First-principles data

rigid-ion Morse (force field) predicts that MgZn2O3 [P3m1] has a cell volume per atom of 11.8 A^3/atom.
PBEsol predicts that delafossite copper indium oxide [R-3m] (remark: without LO-TO splitting) has a highest Γ-point phonon frequency of 661 cm-1. Experiment gives it a highest zone-centre phonon of 678 cm⁻¹ (3-layer polytype, powder, Raman).
PBE+U predicts that cubic MnO2 (manganese(IV) oxide) [Pa-3] (NSP calculation) (remark: doubtful: it includes the strain energy of another functional's geometry) has an energy relative to the FM-initialized state of 2824 meV per Mn atom.
r2SCAN+D4 gives rhombohedral AgBiPI [R3m] an electron effective mass m* of 0.27 m_0.
MACE-MPA-0 (machine-learned potential) predicts that hexagonal HfTi5N6 [P-6m2] has an elastic stiffness constant C44 of 132.3 GPa, an isotropic Poisson ratio (VRH) of 0.232, a longitudinal wave velocity of the polycrystalline aggregate of 8.383 km/s, a polycrystalline transverse sound velocity of 4.951 km/s and a Debye characteristic temperature from elastic data of 762.0 K.
PBE gives orthorhombic Na2BaSi4 [Ima2] an E_form of -0.18 eV/atom.
PBEsol gives rhombohedral LaNaO2 [R-3m] (at the lattice parameters of LaCuO2) (remark: doubtful; without LO-TO splitting) a highest Γ-point phonon frequency of 703 cm-1.
SevenNet-0 (machine-learned potential) gives rhombohedral SnSi3C4 [R3m] a lowest optical phonon frequency at Γ (imaginary shown as negative) of 41.56 cm-1.
PBE+D3(BJ) gives monoclinic CsBiO2 [C2/c] a cell volume per atom of 24.4 A^3/atom.
vdW-DF-cx predicts that ScNbSe2Te2 [P-6m2] has a density of electronic states g(E) within roughly 0.2 eV on either side of the Fermi level of 0.992 states/eV per atom.
PET-MAD-S 1.6 (machine-learned potential) gives tetragonal Ag2FBr [P4/mmm] a lowest optical phonon frequency at Γ (imaginary shown as negative) of -61.47 cm-1.
MACE-MPA-0 (machine-learned potential) predicts that tetragonal La3Ni2B2N3 [I4/mmm] has a cell volume per atom of 14.3 A^3/atom. As measured, it has a volume of 14.30 Å³/atom (diffraction).
PBEsol gives cubic TaTi3 [Fm-3m] (remark: doubtful) a cell volume per atom of 16.7 A^3/atom.
PBEsol gives Mn2Te3 [R-3c] (-1.6% biaxial strain in the (0001) plane) a net magnetization of 0.00 μB/atom.
revPBE gives orthorhombic RuB4 (ruthenium tetraboride) [Pnnm] (under 2 GPa pressure) a density of electronic states g(E) within roughly 0.2 eV on either side of the Fermi level of 0.239 states/eV per atom.
PET-OMat-S (machine-learned potential) predicts that hexagonal VPtSi [P-62m] (remark: not the ground state) has an elastic stiffness constant C44 of 99.03 GPa, an isotropic Poisson ratio (VRH) of 0.296, a longitudinal wave velocity of the polycrystalline aggregate of 5.220 km/s, a polycrystalline transverse sound velocity of 2.809 km/s and a Debye characteristic temperature from elastic data of 382.9 K.
PBEsol gives rhombohedral Hf2Ti2CrC5 [R-3m] (biaxially strained by +1% in the (0001) plane) a ΔE vs. the undeformed cell of 3.551 meV/atom and a mean in-plane normal stress in the tension-positive convention of 5.491 GPa.
SCAN gives rhombohedral CdZnO2 [R3m] a computed lowest direct band-gap energy E_dir of 0.273 eV.
r2SCAN+D3(BJ) predicts that monoclinic NbMo3S7Se [Pm] has an E_form of -1.07 eV/atom.
PBE predicts that monoclinic Si (elemental silicon) [C2/m] (uniaxial strain ∥ [100]: +3.6%, transverse dimensions constant) (remark: doubtful) has an electron effective mass m* of 0.27 m_0. Experiment gives unstrained Si (phase not stated) an electron mass of 0.19 m_e (smallest effective mass).
GFN1-xTB (tight binding) gives zincblende aluminum monophosphide [F-43m] a cell volume per atom of 21.5 A^3/atom.
LAK gives diamond-cubic germanium [Fd-3m] (remark: without LO-TO splitting) a highest Γ-point phonon frequency of 290 cm-1. Experimentally, it has a highest zone-centre phonon of 300.5 cm⁻¹ (diamond cubic, 300 K, micro-Raman spectroscopy).
PET-OMat-S (machine-learned potential) gives trigonal Al6N5P [P3m1] an E_form of -1.17 eV/atom.
rSCAN gives InGa3Al2N6 [Cm] (+2% uniaxial strain along [010], other dimensions held) an electron effective mass m* of 0.21 m_0.